Zn2SeTe in R3m, rhombohedral by PBE+D4 → wavenumber of the lowest-lying optical phonon at the Brillouin zone centre (negative if imaginary) 43.78 1/cm
B1 BeO by DFT-r2SCAN → computed band-gap energy 9.3 eV [lab value: BeO (wurtzite, P63mc): band gap = 10.6 eV]
Ti2BSn in P63/mmc by rSCAN (remark: doubtful: it includes the strain energy of another functional's geometry) → ΔH_f -0.6 eV atom⁻¹
tantalum tungsten molybdenum nitride (Ta2W3MoN6) in Amm2, orthorhombic, +3% axial strain in the [010] direction by DFT-PBEsol → electronic density of states near the Fermi level (within about 0.4 eV) 0.468 states/eV per atom
BaSrSi4 in P-3m1 by DFT-PBE → a 4.032 Å, c-axis length 10.45 Å, mass per unit volume 3.806 g/cm3, average nearest-neighbor distance 2.706 Å
lanthanum neodymium hydride (LaNdH6) in R-3m, rhombohedral, biaxially strained by +1.5% in the (0001) plane by DFT-PBEsol → computed band-gap energy 0.0 eV
In4TeSe2S in R3m by PET-MAD-S 1.6+D3(BJ) (machine-learned potential) (remark: without LO-TO splitting) → highest phonon wavenumber at q = 0 (without LO–TO splitting) 264 1/cm
Si5C4Ge in Cm, monoclinic, -0.5% axial strain in the [100] direction by PET-OMAD-S (machine-learned potential) → energy relative to the unstrained structure 0.313 meV atom⁻¹, longitudinal stress in uniaxial tension (+) or compression (−) -1.761 GPa
Ti4S2Se3Te3 in P3m1, trigonal by rVV10 → volume 24 Å3/atom
MoVSe3S in P3m1, trigonal, at 1 GPa by DFT-HSE06 → maximum site-projected spin moment 1.117 μ_B
HfZr2TiO8 in Amm2 by SevenNet-l3i5 (machine-learned potential) → volume 11 Å3/atom
cubic perovskite MoBaO3 in Pm-3m, cubic, at 15 GPa by WC → computed band-gap energy 0.0 eV
tantalum niobium carbide (TaNbC2) in P-6, hexagonal by PET-OMat-S (machine-learned potential) → ΔH_f -0.2 eV atom⁻¹
samarium oxide (Sm2O3) in P-3m1, trigonal, at the lattice parameters of Nd2O3 by DFT-HSE06 → maximum site-projected spin moment 4.911 μ_B
LiBr in P63/mmc, -3% biaxial strain in the (10-10) plane by DFT-PBE → wavenumber of the lowest-lying optical phonon at the Brillouin zone centre (negative if imaginary) 77.20 1/cm, mean electronic dielectric constant ε_∞ 3.513 [lab value: unstrained LiBr (Fm-3m): electronic permittivity = 3.17]
BaSrZr2O6 in P4/mmm, -0.8% uniaxial strain along [100] by MACE-MPA-0 (machine-learned potential) → volume 15 Å3/atom
fcc Pd by DFT-PBEsol → volume 15 Å3/atom [lab value: volume = 14.75 Å³/atom (diffraction)]
L12 Cu3Au in Pm-3m, cubic, at the lattice parameters of PdCu3 by DFT-r2SCAN → computed band-gap energy 0.0 eV [lab value: unstrained Cu3Au (Pm-3m): band gap = 0 eV (a metal, no gap)]
NbSiC2 in P63mc, hexagonal by DFT-PBEsol → electronic density of states near the Fermi level (within about 0.2 eV) 0.429 states/eV per atom
Al2PAs in R3m, rhombohedral by PBE+D4 → harmonic average of the effective mass of holes over crystal directions 0.289 m_e, total-energy difference E − E_Cm 1.24 meV atom⁻¹
MoPt2Si3 in Pmc21, +1% uniaxial strain along [100] by PET-OMat-S (machine-learned potential) → energy relative to the unstrained structure 0.840 meV atom⁻¹, longitudinal stress in uniaxial tension (+) or compression (−) 1.818 GPa
Sn2SbPCl2, 2D sheet, at the lattice parameters of Sn2AsPCl2 by DFT-PBEsol → harmonic average of the effective mass of holes over crystal directions 0.153 m_e
Cs2NaPb3I9 in P-3m1 by DFT-PBE → harmonic average of the effective mass of holes over crystal directions 0.167 m_e
simple cubic Sb by DFT (LDA) → volume 28 Å3/atom [lab value: volume = 31.55 Å³/atom (diffraction)]